Calculated properties

rVV10 predicts that antimony telluride iodide (SbTeI) [P3m1] has an atomic volume of 37.2 Å3/atom. Experimentally, SbTeI (C2/m) has a volume of 34.63 Å³/atom (diffraction). vdW-DF3-opt1 gives cuprite red copper oxide (external pressure of 4 GPa) an atomic volume of 12.3 Å3/atom. As measured, Cu2O (Pn-3m) at ambient pressure has a volume of 12.97 Å³/atom (diffraction). PBEsol predicts that Sc3Pd2Ni [P4/mmm] (-1% uniaxial strain along [110]) has an atomic volume of 16.6 Å3/atom. r2SCAN gives Hg2Ge2Sb3As [C2] a ρ of 6.845 g/cm3, a mean NN distance of 2.595 Å, a lattice parameter along the a axis of 13.58 Å, a lattice constant b of 6.299 Å, a lattice parameter c of 6.267 Å and a conventional-cell β of 116.7 deg. r2SCAN+rVV10 gives WMo3S6Te2 [P3m1] an atomic volume of 19.8 Å3/atom. HSE06 gives Ta2TiC3 [P4/nmm] a formation energy per atom of -0.87 eV/atom. sX-LDA predicts that Ba4CaTe5 [R-3m] has a computed lowest direct bandgap of 2.389 eV. PET-OMAD-S (machine-learned potential) predicts that Sr2Sn4SbAs3 [Cm] has a transverse acoustic velocity vT in polycrystalline form of 2.216 km s⁻¹ and a θD from elastic constants of 239.9 K. r2SCAN gives Ba2Au2Sn [Immm] (+3% (100) biaxial strain) (remark: without LO-TO splitting) a highest optical phonon frequency at Γ of 94 cm^-1. r2SCAN predicts that RuO2 [Pa-3] has an atomic volume of 9.4 Å3/atom. Measurements on RuO2 (P42/mnm) find a volume of 10.45 Å³/atom (diffraction). PBEsol gives LaAgOSe [P4/nmm] (+2% strain applied along the [001] axis) (remark: without LO-TO splitting) a highest optical phonon frequency at Γ of 430 cm^-1. PBEsol gives CsAgTe [P6_3/mmc] a formation energy per atom of -0.63 eV/atom. AM05 gives VNbSiGe [Pmm2] an atomic volume of 14.8 Å3/atom. HSE06+D3(BJ) gives HfSn2S6 [R-3] a computed bandgap energy of 1.39 eV. PBEsol gives Y2PdZnO6 [R-3] a θD from elastic constants of 378.4 K. PBEsol predicts that CdHgSeTe [R3m] (+1% (0001) biaxial strain) has an atomic volume of 31.7 Å3/atom. PBEsol on HSE06 bands with spin–orbit coupling gives 1T-HfS2 [P-3m1] (+0.75% uniaxial strain along [11-20]) an electron mobility averaged over all directions at room temperature of 27.28 cm2/V·s, a longitudinal electron mobility (parallel to stress, 300 K) of 30.04 cm2/V·s, an average electron mobility perpendicular to the stress at room temperature of 25.90 cm2/V·s, a p-type carrier mobility at room temperature (orientational average) of 21.72 cm2/V·s, a hole mobility along the stress direction at room temperature of 9.181 cm2/V·s and an average μh normal to the stress axis at room temperature of 27.99 cm2/V·s. r2SCAN predicts that LaYBi2 [R-3m] (-1% biaxial strain in the (10-10) plane) has an electronic density of states near the Fermi level (within about 0.2 eV) of 0.108 states/eV per atom, an energy relative to the unstrained structure of 2.077 meV atom⁻¹ and an avg. in-plane stress (+ = tension) of -0.978 GPa. PET-OMat-S (machine-learned potential) predicts that CsNaZn2P2 [P4mm] has a Voigt–Reuss–Hill shear modulus of 13.42 GPa, a VRH-averaged elastic modulus E of 34.64 GPa, a C11 of 72.31 GPa, a C12 of 16.88 GPa, a C13 of 11.98 GPa and a C33 of 36.33 GPa. r2SCAN predicts that LaAgPt2In2 [Cccm] (remark: without LO-TO splitting) has a highest optical phonon frequency at Γ of 218 cm^-1. PBEsol predicts that Mn5Fe [P-62m] has a computed bandgap energy of 0.00 eV. r2SCAN+D4 predicts that Tl2Ga2Se3Te [R3m] has a computed bandgap energy of 0.27 eV. r2SCAN+D3(BJ)-ATM predicts that NaAl2BiO6 [R3] (remark: doubtful) has a direction-averaged hole mass mh (harmonic mean) of 2.913 m_0. LDA+U gives ScMnCo4 [F-43m] an electronic density of states near the Fermi level (within about 0.2 eV) of 1.340 states/eV per atom, a degree of spin polarisation around EF of -23.05 % and a maximum local spin moment of 3.165 μB. r2SCAN+rVV10+SOC predicts that KBaI3 [Cmcm] has a formation energy per atom of -2.11 eV/atom. HSE06 predicts that IrSnTe4 [P-1] has an electronic density of states near the Fermi level (within about 0.4 eV) of 0.353 states/eV per atom. PBEsol+DMFT gives Ru5Al2 [R-3m] a long-time d-shell moment in the paramagnet (maximum over sites) of 0.941 μB and a maximum instantaneous local moment of a d shell of 1.784 μB. MS2 predicts that YTeI [P4/nmm] has a computed lowest direct bandgap of 1.391 eV. r2SCAN predicts that Pd2NiSn [Fm-3m] (on the lattice of Pd2AgSn) has a mean NN distance of 2.790 Å and an average Ni-site bond length (8 nearest neighbors) of 2.790 Å. r2SCAN+D3(BJ)-ATM+SOC predicts that Pt2Cu3Ag3 [Fmmm] has an electronic density of states near the Fermi level (within about 0.4 eV) of 0.356 states/eV per atom. PBEsol+SOC gives VNiIrPt [Pmmm] an electronic density of states near the Fermi level (within about 0.2 eV) of 1.089 states/eV per atom, a maximum local spin moment of 0.438 μB and a largest absolute orbital contribution to an atom's magnetic moment of 0.019 μB. r2SCAN+D3(BJ) predicts that Ag2NaIrH6 [Fm-3m] has a direction-averaged hole mass mh (harmonic mean) of 0.980 m_0 and a highest Γ-point phonon frequency of the simulation cell of 2360 cm^-1.